Simulation summary

MnSiO3 (manganese metasilicate) in #148, on the lattice of MnGeO3 / GGA-PBEsol / net magnetic moment μ: 0.00 μ_B/atom
V3MnLi2O8 in #160, at 8 GPa / GGA-PBE / net magnetic moment μ: 0.57 μ_B/atom
MnCdSe2 in #8 / HSE / net magnetic moment μ: 0.00 μ_B/atom
RbMgMnF6 in Imma / r²SCAN / net magnetic moment μ: 0.00 μ_B/atom
CsMnI3 (cesium manganese iodide) in #194 / PBE+U / net magnetic moment μ: 0.00 μ_B/atom
ZrNiSn (zirconium nickel tin) in #216, on the lattice of ZrPtSn / WC / net magnetic moment μ: 0.00 μ_B/atom
BiFeSrCaO6 in #216, at 4 GPa / optB86b-vdW / net magnetic moment μ: 0.29 μ_B/atom
AgAuReCl6 in R3 / rSCAN / net magnetic moment μ: 0.33 μ_B/atom
Pt3Fe in #123, at 4.5 GPa / RPBE / net magnetic moment μ: 0.00 μ_B/atom [experiment: Pt3Fe (disordered fcc, Fm-3m) at ambient pressure: saturation moment per atom 1 μB (disordered by cold working, low temperature)]
SnIn2CuO6 in #187 / AM05 / net magnetic moment μ: 0.10 μ_B/atom
Fe2V3LiO8 in #160 / r²SCAN / net magnetic moment μ: 0.43 μ_B/atom
PtCrO2 in C2/m / r²SCAN / net magnetic moment μ: 0.00 μ_B/atom
EuMg2Bi2 in P-3m1, +2.4% biaxial strain in the (0001) plane / r²SCAN / net magnetic moment μ: 1.40 μ_B/atom [experiment: unstrained EuMg2Bi2 (trigonal CaAl2Si2-type, P-3m1): saturation moment per atom 1.36 μB (single crystal, 2 K, SQUID magnetometry)]
H2CuSiO4 in #6 / GGA-PBE / net magnetic moment μ: 0.12 μ_B/atom
AgCo2Rh in #156 / GGA-PBE / net magnetic moment μ: 0.98 μ_B/atom
K3MoF6 in Fm-3m, at 15 GPa / GGA-PBE / net magnetic moment μ: 0.30 μ_B/atom